Computed values

trigonal GeTiCSn (P3m1) / MACE-MPA-0 (machine-learned potential) (remark: doubtful: it relaxed to a cell whose proportions differ from the given one's by over 8%) / lowest zone-center optical phonon frequency (negative if imaginary): 50.76 cm^-1
trigonal ZrSSe (P3m1) / rev-vdW-DF2 / elastic stiffness c33: 39.98 GPa / elastic stiffness c44: 11.22 GPa
cubic perovskite RbPbCl3 (Pm-3m), at 1 GPa / vdW-DF2 / direction-averaged hole mass mh (harmonic mean): 0.188 m_0
tetragonal Sn₂PbMgO₆ (P4/mmm) / TPSS (remark: doubtful: it includes the strain energy of another functional's geometry) / ΔEf: -1.55 eV per atom
β-Cu₂BaS₂ / RPBE / V/N: 20.4 Å³/atom [experiment: Cu2BaS2 (Pnma): volume 19.51 Å³/atom (diffraction)]
orthorhombic TaSr₂ScO₆ (Pmm2), +1.5% strain applied along the [100] axis / hybrid DFT (HSE06) / calculated bandgap: 2.74 eV
rhombohedral GaAlIn₂SbAs₃ (R3m) / MACE-MPA-0 (machine-learned potential) / lowest zone-center optical phonon frequency (negative if imaginary): 34.75 cm^-1
cubic FeKF₃ (Pm3̄m) / DFT (PBEsol) (remark: not the ground state) / calculated bandgap: 0.00 eV
monoclinic Ti₂SiGe (C2/m), -1% (001) biaxial strain / DFT (r2SCAN) / DOS near EF (about ±0.2 eV): 0.535 states/eV per atom / total energy per atom referenced to zero strain: 2.421 meV atom⁻¹ / avg. in-plane stress (+ = tension): -2.314 GPa
trigonal In₄Se₃S (P3m1) / r²SCAN+D4 / calculated min. direct gap: 0.779 eV
orthorhombic Pb₂SSe (Pmm2), +1% strain applied along the [010] axis / DFT (PBE) / V/N: 29.0 Å³/atom
orthorhombic SnGeSe₂ (Pmc2₁), uniaxial ε_[100] = +2%, ε⊥ = 0 / HSE06@PBE / calculated min. direct gap: 1.148 eV
tetragonal PbMgS₂ (P4/mmm) / DFT (PBEsol) / V/N: 22.2 Å³/atom
tetragonal In₂CuLiSe₄ (I4̄), -3.6% (001) biaxial strain / hybrid DFT (HSE06) / calculated bandgap: 1.30 eV [experiment: unstrained In2CuLiSe4 (alloy, I-42d): band gap 1.5 eV]
TiFe5Co6 (P2/m) / MACE-MPA-0 (machine-learned potential) / bulk modulus: 200 GPa
cubic CsO₄Cl, uniaxial ε_[110] = +1%, ε⊥ = 0 / DFT-LDA / total energy per atom referenced to zero strain: 0.198 meV atom⁻¹ / longitudinal stress in uniaxial tension (+) or compression (−): 0.325 GPa
hexagonal LiB (P6₃/mmc) / optB88-vdW / V/N: 10.8 Å³/atom
monoclinic Ge₂SiN₄ (Cc), -3% (010) biaxial strain / DFT (PBEsol) / V/N: 10.4 Å³/atom
orthorhombic TiHfZr₂O₈ (Immm), +0.8% (001) biaxial strain / PET-MAD-S 1.6+D3(BJ) (machine-learned potential) / V/N: 12.2 Å³/atom
cubic double perovskite InAgCs₂Br₆ / optB88-vdW / longitudinal acoustic velocity (polycrystalline average): 2.940 km s⁻¹ / S-wave velocity of the polycrystalline material: 1.492 km s⁻¹ / Debye temperature from elastic constants: 152.8 K
InSbTe₂Se, free-standing 2D crystal / DFT (r2SCAN) / mean nearest-neighbor separation: 2.901 Å / thickness t measured between outermost atomic centres: 6.992 Å / lattice parameter a: 4.186 Å / ⟨dNN⟩ (In site, 6-fold coordination): 2.925 Å
monoclinic MnCrY₂O₆ (P2₁/c) / PBE+U / ΔEf: -3.13 eV per atom
tetragonal CdO (P4₂/mnm) / GLLB-SC / direction-averaged hole mass mh (harmonic mean): 0.376 m_0
monoclinic Hg₅CdS₆ (Pm), -2.25% (001) biaxial strain / DFT (PBE) / V/N: 26.1 Å³/atom
orthorhombic Ti₂ZrHfS₈ (Cmm2) / revTPSS (remark: doubtful: the gap is so narrow that the bands may be inverted) / conduction-band effective mass: 0.33 m_0
WSSe (P-3m1) / GW (G0W0@PBE) / calculated bandgap: 1.13 eV [experiment: WSSe (P3m1): optical gap 1.89 eV (film, 1 layer, 4 K, reflectance contrast and photoluminescence)]
Al2NP (R3m), +1.5% biaxial strain in the (0001) plane / DFT (PBE) / out-of-plane strain ε⊥ for the (0001) orientation: -0.619 %
ScIn2Ga3N6 (P31m) / DFT (PBEsol) (remark: doubtful) / direction-averaged hole mass mh (harmonic mean): 3.001 m_0
spinel Ga₂CuO₄ (Fd3̄m) / WC / calculated bandgap: 0.00 eV [experiment: Ga2CuO4 (amorphous): optical gap 3.59 eV (film, as-deposited by RF sputtering, not crystallized, Tauc plot)]
orthorhombic MnPdCoFe (Pmmm) / DFT (PBE) / DOS near EF (about ±0.2 eV): 1.439 states/eV per atom / average vF: 2.674 10⁵ m/s / spin polarization near the Fermi level: -15.61 % / maximum site-projected spin moment: 2.920 μ_B
zinc-blende GaP (F4̄3m) / PBE0 / calculated bandgap: 2.98 eV [experiment: band gap 2.27 eV]
RuNiCl6, sheet, +0.5% biaxial strain in its plane / DFT-LDA / CBM depth below vacuum: 5.85 eV